Calculated properties

We ran DFT-r2SCAN on rock salt chromium monocarbide (-1.6% equibiaxial strain in (110)) and found that its density is 6.115 g/cm3, its average nearest-neighbor distance is 2.036 Å, its shortest Cr nearest-neighbour distance is 2.036 Å, its distance from Cr to its farthest first-shell neighbor is 2.066 Å and its out-of-plane strain ε⊥ for the (110) orientation is 1.316 %.

We ran DFT-r2SCAN on Ta₃HfV₂C₆ [P4mm, no. 99] and found that its density is 11.57 g/cm3, its average nearest-neighbor distance is 2.122 Å, its cell parameter a is 3.127 Å, its cell length c is 13.15 Å and its average Hf-site bond length (6 nearest neighbors) is 2.231 Å.

When Mo₂Al₃ [C2/m, no. 12] is calculated with DFT-r2SCAN, the density is 6.019 g/cm3, the average nearest-neighbor distance is 2.639 Å, the cell parameter a is 9.226 Å, the b lattice parameter is 3.539 Å, the cell length c is 6.335 Å and the lattice parameter β (conventional cell) is 133.3 deg.

We ran DFT-r2SCAN on In₃S₂ [R3̄m, no. 166] and found that its density is 5.465 g/cm3, its average nearest-neighbor distance is 2.761 Å, its cell parameter a is 3.905 Å, its cell length c is 28.20 Å and its mean first-shell distance ⟨R⟩ for the In site is 2.897 Å.

When chalcopyrite CuAlSe2 [I-42d] is calculated with DFT-r2SCAN, the density is 4.776 g/cm3, the average nearest-neighbor distance is 2.407 Å, the cell parameter a is 5.595 Å, the cell length c is 11.04 Å and the avg. distance from Al to its 4 NNs is 2.402 Å. When it is measured, the density is 4.7 g/cm³ (chalcopyrite) and a = 5.606, c = 10.9 Å (powder).

When Pt₄AgTi₅ [Pmmm, no. 47] is calculated with DFT-r2SCAN, the density is 12.06 g/cm3, the average nearest-neighbor distance is 2.758 Å, the cell parameter a is 2.807 Å, the b lattice parameter is 3.928 Å, the cell length c is 14.08 Å and the avg. distance from Ti to its 12 NNs is 2.801 Å.

When RuAsTe [P2₁/c, no. 14] is calculated with DFT-r2SCAN, the density is 8.437 g/cm3, the average nearest-neighbor distance is 2.549 Å, the cell parameter a is 6.357 Å, the b lattice parameter is 6.334 Å, the cell length c is 6.471 Å and the lattice parameter β (conventional cell) is 113.5 deg. When it is measured, the density is 8.58 g/cm³ (arsenopyrite type, 298 K, X-ray density).

When LaHgPO [P4/nmm, no. 129] is calculated with DFT-r2SCAN, the density is 8.028 g/cm3, the average nearest-neighbor distance is 2.565 Å, the cell parameter a is 4.203 Å, the cell length c is 9.050 Å and the average P-site bond length (4 nearest neighbors) is 2.724 Å.

We ran DFT-HSE06 on CaMgH2N2 [Pnnm] and found that its density is 2.776 g/cm3, its average nearest-neighbor distance is 1.457 Å, its cell parameter a is 5.387 Å, its b lattice parameter is 6.021 Å, its cell length c is 3.483 Å and its avg. distance from Mg to its 4 NNs is 2.300 Å.

When ScInNb₂O₈ [P2, no. 3] is calculated with DFT-r2SCAN, the density is 5.502 g/cm3, the average nearest-neighbor distance is 1.948 Å, the cell parameter a is 4.849 Å, the b lattice parameter is 5.749 Å, the cell length c is 5.128 Å and the lattice parameter β (conventional cell) is 91.05 deg.

We ran DFT-r2SCAN on NbTaW₂Si₂ [Fmm2, no. 42] and found that its density is 12.69 g/cm3, its average nearest-neighbor distance is 2.560 Å, its cell parameter a is 5.007 Å, its b lattice parameter is 8.601 Å, its cell length c is 8.478 Å and its average Nb-site bond length (15 nearest neighbors) is 2.964 Å.

We ran DFT-r2SCAN on Au2B [P63/mmc] and found that its density is 15.48 g/cm3, its average nearest-neighbor distance is 2.287 Å, its cell parameter a is 3.152 Å, its cell length c is 10.09 Å and its average Au-site bond length (3 nearest neighbors) is 2.287 Å.